Calculated properties

crystal; space group; case; functional; remark; result; observed
CuAgI₂; P3m1; -; PBEsol; -; bulk modulus 40 GPa; -
orthorhombic nickel germanide; Pnma; +3.38% shear strain between [001] and [010]; LDA; doubtful: the k-mesh, or the interpolation on it, may be too coarse; density of states within about 0.2 eV of the Fermi level 0.281 states/eV per atom; -
Pt2CuAl6; P-3m1; at 6 GPa; r²SCAN; -; "lattice constant a 4.049 Å; lattice constant c 10.13 Å; density 7.107 g/cm³; mean distance to the nearest neighbour 2.479 Å; shortest distance from Al to its first shell of neighbours 2.446 Å; longest distance from Al to its first shell of neighbours 2.963 Å"; -
Al₄CuRu; Cmmm; -1% biaxial strain in the (100) plane; LDA; -; "density of states within about 0.2 eV of the Fermi level 0.320 states/eV per atom; energy relative to the unstrained cell 2.262 meV/atom; mean in-plane stress, positive in tension -2.618 GPa"; -
hexagonal-diamond germanium; P6₃/mmc; +2.4% uniaxial strain along [11-20]; r²SCAN; without LO-TO splitting; highest zone-center phonon 297 cm⁻¹; unstrained Ge (4-layer polytype, P63/mmc): highest zone-centre phonon = 299 cm⁻¹ (powder, Raman)
Al₃In₅N₄P₄; P3m1; -; PET-OMAD-S+D3(BJ) (machine-learned potential); -; bulk modulus 101 GPa; -
B4AlSbAs4; Cm; +1.5% shear strain between [010] and [001]; PBE; -; "hole mass (harmonic mean over directions) 0.239 m_e; energy relative to the unstrained cell 1.160 meV/atom; shear stress 1.495 GPa"; -
NbPtS4; P2/m; -; PBE+D3(BJ); -; "density 6.108 g/cm³; mean distance to the nearest neighbour 2.425 Å; lattice constant a 5.429 Å; lattice constant b 3.498 Å; lattice constant c 5.960 Å; β of the conventional cell 90.85 °"; -
KP₂; Fd3̄m; -; SevenNet-0 (machine-learned potential); -; volume 19.1 Å³ per atom; -
Sn₂SSe₃; P3m1; -; MACE-MPA-0+D3(BJ) (machine-learned potential); -; formation energy -0.44 eV per atom; -
Hg₄CdTe₅; I4̄m2; -; PET-OMat-S+D3(BJ) (machine-learned potential); -; "shear modulus (Hill average) 13.91 GPa; Young's modulus (Hill average) 37.47 GPa; elastic constant C11 64.12 GPa; elastic constant C12 22.65 GPa; elastic constant C13 35.61 GPa; elastic constant C33 50.45 GPa"; Hg0.8Cd0.2Te (alloy, F-43m): Young's modulus = 48.1 GPa (single crystal, (111) face, Bridgman-grown)
SnSi₂C₃; P3m1; -; r2SCAN+D3(BJ); -; hole mass (harmonic mean over directions) 0.492 m_e; -
MoTiCaO₆; P312; -2% uniaxial strain along [0001]; PET-MAD-S 1.6 (machine-learned potential); -; "energy relative to the unstrained cell 1.400 meV/atom; uniaxial stress, positive in tension -1.815 GPa"; -
InAlMgO4; R3m; +4.5% shear strain between [11-20] and [0001]; PBE; -; "mean distance to the nearest neighbour 1.958 Å; shortest distance from In to its first shell of neighbours 2.185 Å; longest distance from In to its first shell of neighbours 2.241 Å"; -
CuAuTa₂; Pmmm; -; PBE; -; "density 15.69 g/cm³; mean distance to the nearest neighbour 2.789 Å; lattice constant a 2.861 Å; lattice constant b 4.053 Å; lattice constant c 5.681 Å; mean distance from the Cu site to its 12 nearest neighbours 2.839 Å"; -
NbHf₂C₃; P3̄m1; -; SevenNet-0 (machine-learned potential); without LO-TO splitting; highest zone-center phonon 602 cm⁻¹; -